{"formula": "C26H10N4S4", "sg": "P-1", "xc": "r2SCAN+rVV10", "volume [Å³ per atom]": 12, "experimental value": "volume 12.22 Å³/atom (298 K, diffraction)"}
{"formula": "ScLiAlSn", "sg": "Pmmm", "xc": "DFT-PBEsol", "volume [Å³ per atom]": 19}
{"formula": "Y5AgSe8", "sg": "I-4", "xc": "DFT-r2SCAN", "volume [Å³ per atom]": 24}
{"formula": "C14H16Cl2N2O6", "sg": "P-1", "case": "pressure: 4 GPa", "xc": "r2SCAN+D3(BJ)-ATM", "volume [Å³ per atom]": 8, "experimental value": "C14H16Cl2N2O6 (P-1) at ambient pressure: volume 9.91 Å³/atom (180 K, diffraction)"}
{"formula": "Pb2CoTeO6", "sg": "R-3", "case": "+3.6% strain applied along the [0001] axis", "xc": "DFT-PBEsol", "volume [Å³ per atom]": 13, "experimental value": "unstrained Pb2CoTeO6 (Fm-3m): volume 12.82 Å³/atom (diffraction)"}
{"formula": "Mg3Se2S", "sg": "Pm", "xc": "PET-OMAD-S (machine-learned potential)", "volume [Å³ per atom]": 25}
{"formula": "InB6N4As3", "sg": "Imm2", "case": "-1.6% biaxial strain in the (010) plane", "xc": "DFT-PBEsol", "volume [Å³ per atom]": 10}
{"formula": "HgMg5Se4Te2", "sg": "P3m1", "xc": "LC-ωPBE", "volume [Å³ per atom]": 28}
{"formula": "Ta7Ni", "sg": "I4/mmm", "case": "pressure: 1.5 GPa", "xc": "EAM (force field)", "volume [Å³ per atom]": 17}
{"formula": "AuAl", "sg": "P213", "xc": "MS2", "volume [Å³ per atom]": 16}
{"formula": "ordered KIn0.5Ga0.5Te2", "sg": "C2", "xc": "DFT-r2SCAN", "volume [Å³ per atom]": 39}
{"formula": "ordered In0.5Ga2.5BAs4", "sg": "R3m", "xc": "DFT-r2SCAN", "volume [Å³ per atom]": 21}